formula  symmetry  system  method  remark  result  experiment
body-centered orthorhombic beryllium dihydride  -  -  DFT-r2SCAN  -  length of lattice vector a 4.102 Å; b-axis lattice constant 8.953 Å; cell length c 7.635 Å  a = 4.16, b = 9.082, c = 7.707 Å (diffraction, on the paper's own axes)
bixbyite gadolinium sesquioxide  -  -  r2SCANh  -  calculated E_gap 4.87 eV  band gap = 5.4 eV (cubic)
NaI  Fm-3m  -  AM05  -  G_iso 8.07 GPa; isotropic Young's modulus 20.3 GPa; ν_iso 0.259; elastic stiffness coefficient c11 28.2 GPa; elastic stiffness coefficient c12 7.0 GPa; elastic stiffness coefficient c13 7.0 GPa  shear modulus = 8.5 GPa (cubic, polycrystal, 293 K), Young's modulus = 21.85 GPa (NaCl structure, polycrystal, 298 K, Voigt-Reuss-Hill average of single-crystal constants, from single-crystal elastic constants), Poisson's ratio = 0.274 (298.15 K), C11 = 30.35 GPa (NaCl type, single crystal, 298 K), C12 = 9.12 GPa (single crystal, 300 K)
rock-salt zirconium(IV) carbide  Fm-3m  -  HSEsol  -  formation energy -1.01 eV atom⁻¹  formation enthalpy = -48.5 kcal/mol (298 K)
AuCdCsS₂  Cmme  -  DFT-PBE  -  formation energy -0.75 eV atom⁻¹  -
Ge (germanium)  -  -  rev-vdW-DF2  -  cell volume per atom 23.5 Å³ per atom  volume = 22.63 Å³/atom (diffraction)
half-Heusler BiPdLa  -  -  revTPSS  -  G_iso 36.3 GPa; isotropic Young's modulus 94.4 GPa; ν_iso 0.299; elastic stiffness coefficient c11 141 GPa; elastic stiffness coefficient c12 46.9 GPa; elastic stiffness coefficient c13 46.9 GPa  Young's modulus = 83 GPa (half-Heusler, polycrystal, PEM)
NbRh3  Pm-3m  -  SCAN  -  formation energy -0.61 eV atom⁻¹  -
zinc-blende CdTe  F-43m  on the r2SCAN+rVV10 structure  evGW0  -  calculated minimum direct band gap 1.89 eV  band gap = 1.44 eV (cubic, direct)
delafossite CrPdO₂  -  -  RPBE  -  length of lattice vector a 2.973 Å; cell length c 18.416 Å  a = 2.923, c = 18.093 Å (delafossite, 300 K, hexagonal setting, synchrotron X-ray powder diffraction)
magnesite (MgCO3)  R-3c  -  MS2  -  calculated E_gap 5.67 eV  -
La₅Si₃  I4/mcm  -  vdW-DF-cx  -  μ_spin(La) 0.00 Bohr magnetons  -
GaY  Cmcm  -  DFT-HSE06  -  cell volume per atom 24.0 Å³ per atom  volume = 23.79 Å³/atom (diffraction)
1T-chromium ditelluride  -  -  PBE+U  -  length of lattice vector a 4.052 Å; cell length c 5.743 Å  a = 3.788, c = 6.103 Å (powder X-ray diffraction)
fluorite-type In₂Au  -  -  revPBE  -  cell volume per atom 25.7 Å³ per atom  volume = 22.91 Å³/atom (diffraction)
CsYTe3O8  R-3  on the r2SCAN structure  G₀W₀@r2SCAN, plus r2SCAN's shift by spin-orbit coupling  -  calculated E_gap 5.32 eV  -
marshite (copper monoiodide)  -  -  DFT (LDA)  without LO-TO splitting  ω_max(Γ) 155 cm⁻¹  highest zone-centre phonon = 133 cm⁻¹ (single crystal, 80 K, Raman)
kosmochlor (CrNaSi₂O₆)  -  -  DFT-PBE  -  cell volume per atom 10.8 Å³ per atom  volume = 10.47 Å³/atom (diffraction)
scheelite-type lead tungsten oxide  -  -  PBE0  -  calculated minimum direct band gap 5.42 eV  band gap = 3.9 eV (scheelite)
2H-stannic sulfide  P-3m1  -  r2SCAN0  -  formation energy -0.49 eV atom⁻¹  formation enthalpy = -154 kJ/mol (298 K)
CdCl2-type cobaltous chloride  -  -  DFT-r2SCAN  -  cohesive energy E_coh 3.46 eV atom⁻¹  cohesive energy = 3.42 eV per atom (heats of formation)
L12 scandium trialuminide  -  -  PET-OMat (a learned potential that was trained on PBE), at its own relaxed structure and not DFT's  -  formation energy -0.45 eV atom⁻¹  formation enthalpy = -174 kJ/mol (L12 ordered cubic, 300 K)
1T-zirconium disulphide  P-3m1  -  r2SCANh  -  static relative permittivity 27.8  static permittivity = 34.5 (in the basal plane, infrared reflectivity)
CuInTe₂ (copper indium ditelluride)  I-42d  structure relaxed with r2SCAN+rVV10  r2SCAN+rVV10 with independent particles and r2SCAN+rVV10's gap  -  electronic part of the relative permittivity (εel) 12.2  electronic permittivity = 9.2 (chalcopyrite)